First-principles data

We ran DFT-PBEsol on Pb substituting for Na in NaLiS (space group P4/nmm) (6.25% Pb-doped) and found that its net spin moment of the cell is 1 μB and its largest spin moment on one atom is 0.279 μB.
When LaAgPb (space group P63mc) is calculated with DFT-PBEsol, the formation energy is -0.53 eV per atom.
When Mg2GeSi2O8 (space group C2/m) is calculated with DFT-PBEsol, the formation energy is -2.54 eV per atom.
We ran DFT-r2SCAN on Y3PdIn5 (space group P31m) and found that its density of states within about 0.4 eV of the Fermi level is 0.316 states/eV per atom.
When Ni3AuZn2 (space group P4/mmm) is calculated with DFT-PBEsol, the volume is 12.2 Å³ per atom.
When La4PdAg3 (space group P4/mmm) is calculated with DFT-PBEsol, the bulk modulus is 61 GPa.
We ran DFT-HSE06 on Si substituting for Ge (5-fold site) in La3Pd4Ge4 (space group C2/m) (1 of 12 replaced) and found that its density of states within about 0.4 eV of the Fermi level is 0.492 states/eV per atom.
Experimentally, CeSiO4 (I41/amd) has a formation enthalpy of -1972 kJ/mol (powder, 298 K, oxide melt solution calorimetry). We ran DFT-HSE06 on CeSiO4 (space group I41/amd) and found that its formation energy is -3.34 eV per atom.